According to rVV10, mercury telluride [F-43m] ((001) in-plane biaxial strain of -1.2%) has a volume of 37.2 Å³ per atom. As measured, unstrained HgTe (F-43m) has a volume of 33.50 Å³/atom (diffraction).